DFT results

Formula; Space group; Case; Method; Volume [Å3/atom]; experiment
AgO₃Se; P2₁/m, No. 11; +1.5% isotropic strain within the (001) plane; MACE-MPA-0 (machine-learned potential); 13.9; -
MgSc₂Ta intermetallic; Cmmm, No. 65; -; DFT (r2SCAN); 21.9; -
NaCl-type scandium monoselenide; -; +1% isotropic strain within the (001) plane; MS1; 21.0; unstrained ScSe (Fm-3m): volume = 20.09 Å³/atom (diffraction)
ordered ZnS₀.₄Se₀.₂Te₀.₄; R3m, No. 160; -; Stillinger-Weber (force field); 23.9; -
β-gallium(III) nitride; -; +2.4% isotropic strain within the (110) plane; DFT (LDA); 11.6; unstrained GaN (P63mc): volume = 11.52 Å³/atom (diffraction)
TaW₅ intermetallic; Cmmm, No. 65; under 6 GPa pressure; vdW-DF3-opt1; 15.7; -
InAlTe2; Cm; -; DFT (PBEsol); 29.7; -
MgZnSeS; P1; -2.4% biaxial strain in the (001) plane; PET-MAD-S 1.6 (machine-learned potential); 21.7; -
hafnon (hafnium orthosilicate); -; -; PET-OMat-S+D3(BJ) (machine-learned potential); 10.8; volume = 10.73 Å³/atom (diffraction)
ordered In₀.₅Ga₀.₁₂₅Al₀.₃₇₅Sb; P4̄m2, No. 115; -; DFT (PBEsol); 31.7; -
D1a MoNi₄; -; +3% isotropic strain within the (001) plane; SevenNet-0 (machine-learned potential); 11.8; unstrained MoNi4 (I4/m): volume = 11.66 Å³/atom (diffraction)
titanium telluride (Ti₃Te); Pm3̄n, No. 223; -; DFT (PBEsol); 16.9; -
AlB₃Sb₄; R3m, No. 160; -; hybrid DFT (HSE06); 20.4; -
barium lanthanum niobium oxide (Ba₂LaNbO₆); R3̄, No. 148; -; MACE-MPA-0 (machine-learned potential); 16.7; Ba2LaNbO6 (C2/m): volume = 16.10 Å³/atom (diffraction)
ordered SbP₀.₅As₁.₅Al; R3m, No. 160; -; DFT (PBEsol); 26.3; -
ordered Cd₀.₇₅Zn₀.₂₅S; I4̄2m, No. 121; -; DFT (PBEsol); 23.2; -
lithia (Li₂O); Pnma, No. 62; uniaxially strained by -1% along [010]; rigid-ion Morse (force field); 7.7; unstrained Li2O (Fm-3m): volume = 8.19 Å³/atom (diffraction)
tin sesquiselenide (Sn₂Se₃); C2/m, No. 12; -; r2SCAN+rVV10; 26.0; -
cesium strontium iridium hydride (CsSrIrH₆); F4̄3m, No. 216; -; r2SCAN+SOC; 15.2; -
GeSi₁₃; R3m, No. 160; -; DFT (PBEsol); 20.2; -
AlBN₂; P3m1, No. 156; -; PET-MAD-S 1.6 (machine-learned potential); 8.2; -
BaAlGaB2O7; R3; -; r2SCAN+D4; 15.1; -
scandium tin phosphide (Sc₂SnP); Cmcm, No. 63; -; HISS; 21.2; -
ruthenium diboride (RuB₂); Pmmn, No. 59; -0.5% isotropic strain within the (100) plane; r2SCAN+SOC; 8.9; unstrained RuB2 (Pmmn): volume = 8.97 Å³/atom (diffraction)